First-principles data

We ran GGA-PBEsol on substitutional Pd on the Cu site (PdCu) (site 2 of 2) in Cu3Al (I4/mmm) (with 4.17% palladium) and found that its average DOS within approximately ±0.4 eV of the Fermi level is 0.290 states/eV per atom. We ran r²SCAN+SOC on SrIn4Ga3 (P4/mmm) and found that its average DOS within approximately ±0.4 eV of the Fermi level is 0.314 states/eV per atom. We ran rMS-RPBEl on ZrNbMn4 (F-43m) and found that its average DOS within approximately ±0.4 eV of the Fermi level is 1.011 states/eV per atom, its DOS spin polarization near E_F is 29.08 % and its highest spin magnetic moment among all atomic sites is 1.716 μ_B. When the (0 1 0) facet of Y3Cu4Zn2 (C2/m) (4.3 Å thick layer) is calculated with SevenNet-l3i5 (machine-learned potential), the surface formation energy is 0.91 J m-2. When V3CrAl5 (Imm2) is calculated with vdW-DF2 (remark: doubtful: the cell isn't fully relaxed), the average volume per atom is 14.6 Å³ per atom. When Au4InSi (P-1) is calculated with HSE (remark: doubtful: it includes the strain energy of another functional's geometry), the formation energy per atom is -0.01 eV per atom. When HgZn2S3 (P2_1) is calculated with r²SCAN, the effective mass of electrons is 0.16 m_0. We ran GAM on Mn2Hf3S8 (C2/m) and found that its average volume per atom is 22.3 Å³ per atom. We ran r²SCAN on ZnAl (P4/nmm) and found that its lattice parameter a is 2.804 angstrom, its lattice parameter c is 7.720 angstrom, its mass density is 5.055 g/cc, its mean nearest-neighbor separation is 2.731 angstrom and its minimum atomic pair distance r_min is 2.701 angstrom. When V substituting for Cu in CuO (P42/mmc) (1 in 16) is calculated with r²SCAN (remark: doubtful: the cells may be in different spin or electronic states, so their differences needn't come from the stated change), the lattice parameter a is 2.886 angstrom, the lattice parameter c is 5.197 angstrom, the avg. dopant–NN distance (4 neighbors) is 1.912 angstrom and the volumetric strain based on volume per atom is 0.844 %. When a (10-10)-cut slab of MnNi5 (approximately 7 Å in thickness, {11-20}-oriented in the parent hexagonal frame, platinum in place of the outermost nickel) is calculated with HSE, the magnetization M is 1.27 μ_B/atom. We ran SevenNet-0 (machine-learned potential) on Cs3PSe2S (Cm) and found that its E_mix (ref. Cs3PS3 and Cs3PSe3, both R3m) is -1.097 meV per atom. We ran HSE on a (100) film of SrMgAg5 (about 7 Å thick, with Cu for the outermost Ag) and found that its WF is 3.85 eV. We ran GGA-PBEsol on the (0 1 0) facet of BaN3Cl (P2_1/m) (4.4 Å thick layer) and found that its ionisation energy is 6.39 eV. We ran HISS on the (1 0 0) facet of ordered In0.8Ga0.2As (I-4) (19.0 Å thick layer) and found that its calculated min. direct gap is 1.461 eV. Measurements on In0.8Ga0.2As (alloy, zinc blende, F-43m) find a band gap of 0.52 eV (film, 300 K, photoluminescence). We ran GGA-PBEsol on the (1 0 1) facet of Zr3Mn2Zn (P4/mmm) (12.1 Å thick layer) and found that its magnetization M is 0.27 μ_B/atom.